DFT results

BaSrZr2O6 (P4/mmm), -0.8% uniaxial strain along [100] / PBEsol / electron effective mass m*: 0.49 mₑ
Hf3S5Se, sheet, +1.5% biaxial strain in its plane / rev-vdW-DF2 / lowest zone-center optical phonon frequency (negative if imaginary): 49.20 cm-1
bismuth niobate (Cmmm) / PBEsol / ΔEf: -2.03 eV per atom
Ge4SSe3 (Pm), -0.8% biaxial strain in the (001) plane / LDA (remark: doubtful: the k-points may have missed a band edge, or a crossing of bands) / electron effective mass m*: 0.22 mₑ
Hf2SiN4 (I-42d) / PBE / orientationally averaged effective hole mass (harmonic average): 0.971 mₑ
TiF (P63mc), at 10 GPa / MACE-MPA-0 (machine-learned potential) / enthalpy relative to the P42/mmc phase: -5.300 meV atom⁻¹
hcp Pd (P63/mmc) / BLYP / theoretical energy band gap: 0.00 eV; vs observed: Pd (Fm-3m): band gap = 0 eV (a metal, no gap)
Ca3PbF8 (Cmmm), +3% biaxial strain in the (001) plane, other dimensions held / PBE / theoretical energy band gap: 5.00 eV
wurtzite aluminum arsenide (P6_3mc) / mBJ / theoretical smallest direct gap: 2.373 eV; vs observed: AlAs (zinc blende, F-43m): smallest direct gap = 2.9 eV (photoresponse of surface barrier contact)
diiron silicide (P-3m1) / PBE / ΔEf: -0.38 eV per atom; vs observed: Fe2Si (phase not stated): formation enthalpy = -77.9 kJ/mol
gallium(III) phosphide (R-3m) / GW (G0W0@PBE) / theoretical smallest direct gap: 1.871 eV; vs observed: GaP (F-43m): smallest direct gap = 2.74 eV (approximate)
InGa2N3 (P3m1) / PBEsol / volume: 12.7 Å³/atom
MgZn4O5 (R-3m), -0.5% biaxial strain in the (0001) plane / rigid-ion Morse (force field) / ΔE vs. the undeformed cell: 0.541 meV atom⁻¹ / average in-plane stress (tensile positive): -1.943 GPa
sodalite-type tetracalcium trialuminate, -3% biaxial strain in the (001) plane, other dimensions held / rigid-ion Morse (force field) / ΔE vs. the undeformed cell: 18.60 meV atom⁻¹ / average in-plane stress (tensile positive): -7.264 GPa
MoSSe (P-6m2), -1.6% uniaxial strain along [1-100] / CHGNet 0.3.0+D3(BJ) (machine-learned potential) / lowest zone-center optical phonon frequency (negative if imaginary): 20.06 cm-1
tin(II) sulfide, sheet, +3% biaxial strain in its plane / HSE06@PBE / theoretical smallest direct gap: 1.903 eV
NbPt2SeTe5 (P3m1) / PBE+D3(BJ) / ΔEf: -0.39 eV per atom
alpha-quartz germania, at 4.5 GPa / PBEsol / theoretical energy band gap: 3.40 eV; vs observed: GeO2 (hexagonal, quartz type, P3121) at ambient pressure: band gap = 6.6 eV
SnGe3Se4 (C2/m) / r2SCAN / ΔEf: -0.20 eV per atom
IrNi2Si6 (I4/mmm), at 4.5 GPa / PBE / density of electronic states g(E) within roughly 0.2 eV on either side of the Fermi level: 0.175 states/eV per atom
PtPdSi2 (P21), on the lattice of CoPdSi2 / r2SCAN / density of electronic states g(E) within roughly 0.2 eV on either side of the Fermi level: 0.224 states/eV per atom
selenium (C2/m) / PBE+D3(BJ) / volume: 22.1 Å³/atom; vs observed: Se (P21/c): volume = 28.47 Å³/atom (173 K, diffraction)
LaNdCuO4 (I4mm), -1.6% uniaxial strain along [110] / PBE / volume: 13.8 Å³/atom
Ga2AlSb3 (I-4m2) / AM05 / transverse acoustic velocity vT in polycrystalline form: 2.466 km s⁻¹ / Debye temperature from elastic constants: 265.1 K